Calculated properties

* Na3ScThO5 (Cm): r2SCAN cell volume per atom 13.4 A^3/atom
* Nb5Ge3C (P63/mcm): r2SCAN cell volume per atom 15.3 A^3/atom
* LiGdCl4 (I41/a): r2SCAN cell volume per atom 23.0 A^3/atom; vs experiment: volume = 22.91 Å³/atom (diffraction)
* NaAlGe (P4/nmm): PBE cell volume per atom 21.7 A^3/atom; vs experiment: volume = 21.46 Å³/atom (diffraction)
* Y-124 (Y124): r2SCAN cell volume per atom 13.4 A^3/atom; vs experiment: volume = 13.42 Å³/atom (11 K, diffraction)
* lithium orthotantalate (P2/c): HSE06 cell volume per atom 9.3 A^3/atom; vs experiment: volume = 9.40 Å³/atom (diffraction)
* BaRhO3 (R-3c): r2SCAN cell volume per atom 13.0 A^3/atom; vs experiment: BaRhO3 (P63/mmc): volume = 13.78 Å³/atom (diffraction)
* Na2CuF4 (P21/c): r2SCAN cell volume per atom 12.0 A^3/atom; vs experiment: volume = 12.26 Å³/atom (diffraction)
* Bi(OH)F2 (P1): r2SCAN+rVV10 cell volume per atom 12.1 A^3/atom
* SrTa4O11 (Cmmm): r2SCAN cell volume per atom 13.7 A^3/atom; vs experiment: SrTa4O11 (P6322): volume = 13.05 Å³/atom (295 K, diffraction)
* NaVCl3 (P312): r2SCAN+U cell volume per atom 22.5 A^3/atom
* La2Al3I12Br3 (R32): r2SCAN cell volume per atom 68.1 A^3/atom
* D88 pentatitanium trisilicide: PBE cell volume per atom 15.5 A^3/atom; vs experiment: volume = 15.57 Å³/atom (diffraction)
* Y2NbSiN5 (Ima2): r2SCAN cell volume per atom 12.5 A^3/atom
* LiGeN2 (Pna21): HSE06 cell volume per atom 11.7 A^3/atom
* Co3Cr2F15 (C2/c): r2SCAN+U cell volume per atom 11.8 A^3/atom
* Li2Be11H24 (Cc): r2SCAN cell volume per atom 8.2 A^3/atom
* MnTcCl5 (C2/m): r2SCAN+U+rVV10 cell volume per atom 23.2 A^3/atom
* KV8O20 (Pmm2): r2SCAN+U cell volume per atom 13.5 A^3/atom
* MnAl2SiO6 (C2): r2SCAN+U cell volume per atom 10.1 A^3/atom
* K2C3O7 (P1): r2SCAN cell volume per atom 14.5 A^3/atom
* Ca2La2Ni2O7 (C2/m): r2SCAN+U cell volume per atom 13.0 A^3/atom
* CsFe2Cl7 (I4/mmm): r2SCAN+U+rVV10 cell volume per atom 23.9 A^3/atom
* V2NF (P21/c): r2SCAN cell volume per atom 10.4 A^3/atom